First-principles data

Calculations on palmierite-type V2Ba3O8 (+1.5% strain applied along the [1-100] axis) with PBE0 yield a calculated direct band gap of 6.311 eV. When unstrained V2Ba3O8 (R-3m) is measured, the band gap is 3.8 eV (powder, diffuse reflectance).
Calculations on NbTaGa2O8 [Cmmm] with LC-ωPBE yield a calculated electronic band gap of 8.87 eV.
Calculations on AlTlS2 [C2/c] with r²SCAN yield a calculated direct band gap of 2.223 eV.
With BEEF-vdW, we obtain for Sn2SiGe2 [R3m] a ΔEf of 0.09 eV per atom.
Calculations on AgCu2Al [Ama2] with PBEsol yield an electron-phonon resistivity at 300 K of 5.7 uOhm cm.
Calculations on MnCoIrSn [Pmmm] with PBEsol yield a magnetic moment per atom of 1.15 μB per atom.
With PET-OMat-S (machine-learned potential), we obtain for AlMo2 [Cmcm] a lowest ω_opt(Γ) (< 0 if imaginary) of 105.2 cm-1.
With LDA, we obtain for LuCuSSe [P3m1] (remark: doubtful: it includes the strain energy of another functional's geometry) a ΔEf of -1.30 eV per atom.
With r²SCAN, we obtain for MnZr3O [Pm-3m] a ΔEf of -1.16 eV per atom.
With r²SCAN, we obtain for Hg3MgSeTe3 [R3m] a ΔEf of -0.43 eV per atom.
With r²SCAN, we obtain for Sn3P4 [P-43m] (in the Ge3P4 lattice) an average distance from each atom to its closest neighbor of 2.461 Å and an average Sn-site bond length (4 nearest neighbors) of 2.461 Å.
Calculations on AlRh5CoMo [Pmmm] with PET-OMat-S (machine-learned potential) yield a bulk modulus B of 220 GPa.